Ca3Cr2O5 [Immm]; r2SCAN; theoretical minimum vertical gap between the valence and conduction bands 0.90 eV
orthorhombic Cs12Au2S5 [Imm2, no. 44]; PBE; magnetic moment 0.00 μ_B/atom
cubic Fe2CrSi [Fm-3m, no. 225]; r2SCAN; volumetric mass density 7.36 g/cm³; atomisation energy per atom 4.45 eV atom⁻¹
cubic KLaTc2O6 [Fm-3m, no. 225]; r2SCAN; volumetric mass density 6.33 g/cm³; atomisation energy per atom 5.71 eV atom⁻¹
Sr2BiRuO6 [P21/c]; r2SCAN; V/N 14.2 Å³ per atom
tetragonal Tl2MgF4 [I4/mmm, no. 139]; PBE; V/N 17.4 Å³ per atom
beta-Li3VO4; r2SCAN+D3; formation energy from the elements -2.58 eV atom⁻¹
cubic Au3Cd [Pm-3m, no. 221]; r2SCAN; V/N 18.0 Å³ per atom; vs observed: Au3Cd (P4/mmm): volume = 17.46 Å³/atom (diffraction)
orthorhombic Ho3Al11 [Immm, no. 71]; PBE (remark: 4f moments left out); magnetic moment 0.00 μ_B/atom
tetragonal RbNaEuNbO5 [P4/nmm, no. 129]; the free ion's multiplets; 300 K effective moment of the f-block ion in the free-ion limit 3.1 μ_B
1T-HfSe2 [P-3m1]; r2SCAN+D3; theoretical E_gap 0.81 eV; vs observed: band gap = 1.1 eV
orthorhombic BaCaGd2O5 [Cmcm, no. 63]; PBE; formation energy from the elements -3.12 eV atom⁻¹
rhombohedral Cu2Cr5Se8 [R-3m, no. 166]; r2SCAN+rVV10; V/N 19.3 Å³ per atom
hexagonal NdMn6Ge6 [P6/mmm, no. 191]; r2SCAN (remark: 4f moments left out; the magnetic order is undecided); maximum atomic magnetic moment μ_max 2.51 μ_B; magnetic polarization J 0.00 T; absolute DOS spin polarization at EF 0.0 %; energy change from FM to the most stable non-FM ordering -14 meV per magnetic atom
TaMnCo2 [P4/mmm]; r2SCAN; V/N 13.3 Å³ per atom
V3Re5B4 [P1]; r2SCAN; V/N 11.1 Å³ per atom
tetragonal NaCrN2 [I-42d, no. 122]; r2SCAN; volumetric mass density 3.26 g/cm³; decomposition energy (negative if stable) 60 meV per atom; atomisation energy per atom 4.03 eV atom⁻¹; electronic density of states at the Fermi level N(EF) 0.28 per eV per atom
orthorhombic FeIr3 [Pmm2, no. 25]; r2SCAN; V/N 13.8 Å³ per atom
orthorhombic RbKTe3 [Pmmn, no. 59]; r2SCAN; magnetic moment 0.00 μ_B/atom
monoclinic Gd2LuScS6 [P21/c, no. 14]; r2SCAN (remark: the magnetic order is undecided); magnetic moment 0.00 μ_B/atom
orthorhombic Tl2Cd3Se4 [C222, no. 21]; HSEsol; theoretical E_gap 1.85 eV
triclinic TiBAsO6 [P-1, no. 2]; HSE06; V/N 11.0 Å³ per atom
CuMgMn3Ti3O12 [P1]; HSE06; bandgap calculated with the HSE06 hybrid functional 0.91 eV
rhombohedral MgMnF6 [R-3, no. 148]; r2SCAN; V/N 11.7 Å³ per atom
hexagonal Ti2CuC [P63/mmc, no. 194]; r2SCAN; V/N 12.9 Å³ per atom
HgAl2Te4 [I-42m]; HSEsol; V/N 31.2 Å³ per atom
orthorhombic SrZnO2 [Pnma, no. 62]; PBE; formation energy from the elements -2.07 eV atom⁻¹
orthorhombic Ti2O3 [Fddd, no. 70]; r2SCAN; volumetric mass density 4.52 g/cm³; atomisation energy per atom 6.70 eV atom⁻¹; electronic density of states at the Fermi level N(EF) 0.381 per eV per atom; vs observed: Ti2O3 (R-3c): cohesive energy = 6.666 eV per atom; Ti2O3 (corundum, R-3c): density = 4.49 g/cm³
MgTiOsSn [F-43m]; r2SCAN; magnetic moment 0.00 μ_B/atom
orthorhombic ordered InSb0.25As0.75 [Pmn21, no. 31]; r2SCAN+rVV10; V/N 29.7 Å³ per atom
orthorhombic RbHgRhCl6 [Imma, no. 74]; r2SCAN+rVV10; formation energy from the elements -1.13 eV atom⁻¹
Sr3Al2C12 [P-6m2]; r2SCAN+rVV10; volumetric mass density 3.27 g/cm³; decomposition energy (negative if stable) -5 meV per atom; atomisation energy per atom 6.37 eV atom⁻¹; electronic density of states at the Fermi level N(EF) 0.22 per eV per atom